First-principles data

At the SCAN+rVV10 level, rocksalt magnesium selenide (+5.4% shear strain between [110] and [001]) shows a theoretical smallest direct gap of 3.133 eV. Experimentally, unstrained MgSe (zinc blende, F-43m) has a band gap of 4.05 eV (300 K).

According to HSE12s+SOC, magnesium niobate [C2/m] has an orientationally averaged effective hole mass (harmonic average) of 2.368 mₑ.

According to BEEF-vdW, CoNi3Si8 [Pm-3m] (-2.25% uniaxial strain along [110], other dimensions held) has a DOS within ~0.4 eV of EF of 0.186 states/eV per atom, an E_strained − E_unstrained of 5.962 meV/atom and a σ_uniaxial (tensile > 0) of -6.343 GPa.

At the HSE level, GeSiN2O [Cm] shows a theoretical band gap of 5.45 eV.

According to GGA-PBEsol, Zn3BeSeTeS2 [Pmm2] (remark: without LO-TO splitting) has a highest Γ-point phonon frequency of 507 cm^-1.

According to r2SCAN+D3(BJ), Zr2HfS2Se4 [P3m1] has a theoretical band gap of 0.62 eV.

According to HSE, Mn2C [I4/mcm] (remark: doubtful: it relaxed to a cell whose proportions differ from the given one's by over 8%) has a V/N of 11.0 A^3/atom.

At the rVV10 level, SbGaTe3 [P21/m] (remark: without LO-TO splitting) shows a highest Γ-point phonon frequency of 199 cm^-1.

At the GGA-PBEsol level, AlB2-type TiB2 [P6/mmm] (remark: doubtful: two programs disagree under PBEsol) shows an intrinsic resistivity at 300 K of 6.4 uOhm cm. When it is measured, the resistivity is 7 μΩ cm.

According to GGA-PBEsol, In2AuPd [P4/mmm] (at 10 GPa) has a DOS within ~0.2 eV of EF of 0.237 states/eV per atom and a mean carrier speed at the Fermi energy of 11.49 10⁵ m/s.

According to HSE12s, NbTa2AsSb2 [Amm2] has a lowest optical phonon frequency at Γ (imaginary shown as negative) of 101.3 cm^-1.

At the DD-RSH-CAM level, PbF3 [Fm-3m] shows a theoretical smallest direct gap of 5.982 eV.

At the HSE03 level, AgInSe2O8 [C2/m] shows a theoretical band gap of 2.81 eV.

According to GGA-PBEsol, MgBeCu2F8 [P-1] has a polycrystalline shear wave velocity of 3.042 km/s and a Debye characteristic temperature from elastic data of 465.6 K.

According to HSE, Ga2BP3 [P3m1] (+2.4% uniaxial strain along [0001]) has a theoretical smallest direct gap of 1.796 eV.

According to HSE, CoLaP [I41md] (on the lattice of LaRhP) has a net magnetic moment μ of 0.33 μB/atom.

According to GGA-PBEsol, Fr2AsOCl3F2 [Cm] (remark: doubtful) has an orientationally averaged effective hole mass (harmonic average) of 4.947 mₑ.

At the OFR2 level, Sn3C [P63mc] shows a V/N of 23.4 A^3/atom.

According to r²SCAN, In3Al2LaTe6 [Cm] has a mixing energy relative to LaInTe2 and AlInTe2 in the R3m structure of 44.84 meV/atom.

At the r²SCAN level, WCl3 [R-3c] (remark: doubtful: a missing or small moment may come from starting with too little spin, or none) shows a volumetric mass density of 5.712 g/cc, an average nearest-neighbour interatomic distance of 2.391 Å, a lattice parameter a of 6.018 Å, a unit cell dimension c of 16.14 Å and an average distance from the W site to its 6 nearest neighbors of 2.391 Å.

At the LDA level, LaZn [R-3m] shows a DOS within ~0.4 eV of EF of 0.985 states/eV per atom.

According to r²SCAN, TaTiC [R3m] has a V/N of 13.5 A^3/atom.

At the r2SCAN+rVV10 level, platinum [Fm-3m] (+3% uniaxial strain along [111]) shows a V/N of 15.3 A^3/atom. As measured, unstrained Pt (Fm-3m) has a volume of 15.09 Å³/atom (diffraction).

At the HSE level, rhombohedral barium titanate (-0.8% uniaxial strain along [1-100]) shows a theoretical smallest direct gap of 4.038 eV. In the lab, unstrained BaTiO3 (P4mm) shows a smallest direct gap of 3.05 eV (298 K, optical absorption).